| Formula | Symmetry | System | experimental value | Method | Remark | Result |
|---|---|---|---|---|---|---|
| Al2NiTa | I-4m2, No. 119 | - | - | DFT (LDA) | without LO-TO splitting | top optical phonon 384 cm-1 |
| ScCu2N2Cl | P-6m2 | - | - | r2SCAN+SOC | - | density of states within about 0.4 eV of the Fermi level 0.780 states/eV per atom |
| BiAuK2 | Cmcm, No. 63 | - | - | DFT (LDA) | - | volume 32.3 Å³/atom |
| C54 TiSi2 | Fddd | (010) surface, 6.1 Å film | - | DFT-PBE | doubtful: it includes the strain energy of another functional's geometry | surface energy 1.95 J/m2 |
| scandium orthoaluminate perovskite | - | Hf on the Sc site (Hf_Sc), doped with 12.5% hafnium | - | DFT (r2SCAN) | doubtful | net spin moment of the cell 0.038 μB; largest spin moment on one atom 0.150 μB |
| TaScBa2O6 | Amm2, No. 38 | P on the O site (P_O) (next to 2 Ta), doped with 16.7% phosphorus | - | DFT-PBE | - | lattice constant a 8.330 Å; lattice constant b 6.526 Å; lattice constant c 6.520 Å; mean distance from the doped site to its 2 nearest neighbours 2.562 Å; change in volume per atom 19.91 % |
| PbPt2O4 | P-1, No. 2 | - | a = 6.116, b = 6.65, c = 5.55 Å (powder X-ray diffraction, on the paper's own axes) | DFT-PBEsol | - | lattice constant a 5.560 Å; lattice constant b 6.127 Å; lattice constant c 6.651 Å |
| GeSiCSn | Cm, No. 8 | - | - | DFT (r2SCAN) | - | energy of formation 0.42 eV/atom |
| Zn4Cd8Se5S3Te4 | P1, No. 1 | - | - | PET-MAD-S 1.6 (machine-learned potential) | - | bulk modulus 49 GPa |
| TaHfS2Se2 | Pm, No. 6 | - | - | DFT-PBEsol | doubtful: it includes the strain energy of another functional's geometry | energy of formation -1.18 eV/atom |
| AlGaInN3 | P3m1, No. 156 | (11-20) facet, thickness t = 6.6 Å | - | DFT-PBE | - | ionization energy 5.41 eV |
| ordered MgSe0.4Te0.6 | C2/m, No. 12 | (1 0 0) facet, thickness t = 9.2 Å | - | DFT-PBEsol | - | electron affinity 3.80 eV |
| chalcopyrite copper thiogallate | I-42d, No. 122 | (1 1 0) facet, thickness t = 5.7 Å | - | PET-MAD-S 1.6+D3(BJ) (machine-learned potential) | - | surface energy 0.72 J/m2 |
| ordered W0.5Mo0.5Se0.5Te1.5 | P3m1, No. 156 | neutral W on the Mo site (W_Mo), 24-site supercell | - | HSE06@PBE | - | computed widest gap near the Fermi level 1.112 eV; computed gap between filled and empty levels 1.112 eV |
| Sn3TeSSe4 | - | sheet | - | DFT (r2SCAN) | - | computed band gap 0.40 eV |
| elemental antimony | - | thin film exposing the (0001) face, about 7 Å thick, with tin in place of the outermost antimony | - | DFT (LDA) | - | density of states within about 0.2 eV of the Fermi level 0.646 states/eV per atom |